Compound  Symmetry  Case  Theory  Remark  Magnetic moment [μB per atom]  observed
RbVMnO$_6$  Imma, no. 74  -  vdW-DF-C09  -  0.1  -
Li$_2$NiTiS$_4$  P2/m, no. 10  -  DFT-PBEsol  -  0.0  -
Co$_8$GeN  P$\bar{4}$2m, no. 111  -  DFT (LDA)  -  0.9  -
MnCoPtNi  Pmmm, no. 47  -  rev-vdW-DF2  -  1.1  -
FePd$_3$Cu$_3$Al  P$\bar{4}$m2, no. 115  +2.4% (001) biaxial strain  DFT-PBE  -  0.5  -
nickel oxide (NiO)  -  nanosheet  MS2  doubtful: the run may have ended in a false, metastable or unconverged electronic or spin state  0.5  -
Fe2SnSi  P-6m2  -  revTPSS  -  0.7  -
NaAgVF$_6$  P1, no. 1  -  PBE+U  -  0.1  -
NiZnTi2O6  R3  -  PW91  -  0.2  -
Fe$_6$Co  C2/m, no. 12  -0.5% strain applied along the [001] axis  DFT-PBE  -  2.3  -
LiFeS$_2$  P$\bar{3}$m1, no. 164  -  DFT-r2SCAN  -  0.2  -
Cu2Sb-type dimanganese antimonide  -  -  vdW-DF-cx  not the ground state  2.3  saturation moment per atom = 0.624 μB
MnCo  P4/mmm, no. 123  -2% (110) biaxial strain  DFT-PBEsol  -  0.4  -
TiFe3N  Pm-3m  -  DFT-PBEsol  -  0.3  -
antiperovskite Fe$_3$PdN  -  +3% (001) biaxial strain  TPSS  -  1.7  -
CuAuO$_2$  R$\bar{3}$m, no. 166  pressurized to 8 GPa  DFT-PBE  doubtful  0.3  -
EuAl$_4$  I4/mmm, no. 139  -  DFT (LDA)  -  1.4  saturation moment per atom = 1.4 μB (tetragonal BaAl4-type, single crystal, 1.8 K, magnetisation isotherms up to 7 T)
Mn$_2$Sb$_2$Te$_5$  P$\bar{3}$m1, no. 164  [1$\bar{1}$00]–[0001] shear strain: +3%  DFT-r2SCAN  -  1.1  -
ordered V$_3$Al$_{0.5}$In$_{0.5}$  Pm$\bar{3}$, no. 200  -  DFT-PBE  -  0.3  -
AlFeCo$_2$  P4/mmm, no. 123  -  DFT-PBEsol  -  1.2  AlFeCo2 (Fm-3m): saturation moment per atom = 1.317 μB
WVO$_4$  Cmmm, no. 65  -  PW91  -  0.4  -
FeCoNi  P3m1, no. 156  [0001]–[1$\bar{1}$00] shear strain: +3.6%  DFT-PBEsol  -  1.6  unstrained Fe0.333Co0.333Ni0.333 (alloy, Fm-3m): saturation moment per atom = 1.702 μB (5 K, SQUID magnetometry)
CoPb$_2$TeO$_6$  Fm$\bar{3}$m, no. 225  +1% (001) biaxial strain  DFT-PBE  not the ground state  0.3  -
FeCoPtNi  Pm, no. 6  -2.25% strain applied along the [100] axis  DFT-PBEsol  -  1.3  unstrained Fe0.25Co0.25Ni0.25Pt0.25 (alloy, Fm-3m): saturation moment per atom = 1.456 μB (50 K, isothermal magnetization curve)